Computed values

When CsY$_2$TlTe$_4$ in P-6m2 is calculated with DFT-r2SCAN, the volume is 37 Å³/atom.
We ran DFT-PBEsol on Mg$_4$GeSe$_3$S$_2$ in Cm and found that its volume is 20 Å³/atom.
We ran MACE-MPA-0+D3(BJ) (machine-learned potential) on ZnHfN$_2$ in I-42d and found that its volume is 13 Å³/atom.
When Lu$_2$ZrN$_3$ in P-3m1 is calculated with DFT-r2SCAN, the volume is 13 Å³/atom.
When Ta$_2$Ru in P4/mmm is calculated with WC, the volume is 16 Å³/atom.
When HfV$_2$N in P4/nmm is calculated with MS1, the volume is 13 Å³/atom.
When MgAl$_2$Se$_4$ in Fd-3m is calculated with DFT-PBEsol, the volume is 22 Å³/atom.
We ran HSE06+D3(BJ) on TiZrSSe$_3$ in P3m1 and found that its volume is 22 Å³/atom.
When Ca$_3$SeC$_3$ in P-6m2 (-2.25% uniaxial strain along [0001]) is calculated with SevenNet-l3i5 (machine-learned potential), the volume is 19 Å³/atom.
We ran LAK on Rb$_5$NaSOTe in P4mm and found that its volume is 43 Å³/atom.
We ran SCAN on Ca$_2$CdNSb in P4/mmm and found that its volume is 22 Å³/atom.
We ran MACE-MPA-0 (machine-learned potential) on BaZn$_2$Al$_2$ in P4/mmm and found that its volume is 23 Å³/atom.
When In$_2$Ga$_2$P$_3$As in Cmm2 is calculated with DFT (LDA), the volume is 23 Å³/atom.
We ran PET-OMat-S (machine-learned potential) on MgZn$_2$S$_3$ in Cmc2$_1$ and found that its volume is 21 Å³/atom.
When Mg$_4$ZrSnO$_8$ in P2/m is calculated with r2SCAN+D3(BJ), the volume is 11 Å³/atom.
When In3GaP3As in Pm (-0.75% biaxial strain in the (001) plane) is calculated with DFT-r2SCAN, the volume is 25 Å³/atom.
When VFe$_4$AlSi$_2$ in R-3m (-0.75% biaxial strain in the (10-10) plane) is calculated with SevenNet-l3i5 (machine-learned potential), the volume is 11 Å³/atom.
We ran WC on TaAu$_4$ in I4/m and found that its volume is 17 Å³/atom.
We ran DFT-r2SCAN on SrTaP2O8 in C2/m and found that its volume is 14 Å³/atom.
Experimentally, unstrained AgTlSe2 (P-31m) has a volume of 28.01 Å³/atom (diffraction). We ran DFT-PBEsol on AgTlSe$_2$ in R-3m (-1.2% biaxial strain in the (11-20) plane) and found that its volume is 22 Å³/atom.
When unstrained Pt3Ag (Pm-3m) is measured, the volume is 14.83 Å³/atom (diffraction). When L12 Pt$_3$Ag in Pm-3m (+1.6% uniaxial strain along [001]) is calculated with DFT-PBEsol, the volume is 15 Å³/atom.
Experimentally, unstrained CaFeOS (P63mc) has a volume of 17.29 Å³/atom (293 K, diffraction). When CaFeOS in P2$_1$ (+1.2% biaxial strain in the (100) plane) is calculated with DFT-PBEsol, the volume is 17 Å³/atom.
When PbMoF$_6$ in R-3 is calculated with DFT-PBEsol (remark: doubtful), the volume is 19 Å³/atom.
When MgBe$_2$P$_2$ in P-3m1 is calculated with LAK, the volume is 14 Å³/atom.
We ran PET-OMat-S (machine-learned potential) on AuSn$_2$Sb in C2/m and found that its volume is 27 Å³/atom.
When MoAl in P4/nmm is calculated with WC, the volume is 15 Å³/atom.
We ran PET-OMAD-S+D3(BJ) (machine-learned potential) on Sc$_2$In$_2$GaN$_5$ in R3m and found that its volume is 11 Å³/atom.
When Li$_2$PbSe$_2$ in P-3m1 is calculated with PET-OMAD-S (machine-learned potential), the volume is 22 Å³/atom.
We ran AM05 on SrRuRhSi2 in I-4m2 and found that its volume is 18 Å³/atom.
When Ca2SnTe3 in Immm is calculated with DFT-r2SCAN, the volume is 33 Å³/atom.
We ran DFT-r2SCAN on Cd$_2$Mg$_5$Te$_7$ in R3m and found that its volume is 34 Å³/atom.
We ran optB88-vdW on Nb$_3$AlC in Pm-3m and found that its volume is 16 Å³/atom.